Simulation summary

TASK predicts that Co5Pd3 (Pmm2) has a density of electronic states g(E) within roughly 0.2 eV on either side of the Fermi level of 0.749 states/eV per atom, a spin polarization near the Fermi level of -69.24 % and a maximum local spin moment of 2.143 μB.

DSH predicts that Se (Cmcm) has a theoretical band gap of 1.82 eV. As measured, Se (P3121) has a band gap of 1.8 eV (298 K).

MACE-MPA-0 (machine-learned potential) predicts that CaH2 (P42/mnm) has an average volume per atom of 15.5 Å³/atom. In experiments on CaH2 (Pnma), the volume is 11.98 Å³/atom (diffraction).

MS-B86bl predicts that Ba7Y3S2 (Cmmm) (remark: doubtful: it includes the strain energy of another functional's geometry) has a heat of formation of -0.38 eV atom⁻¹.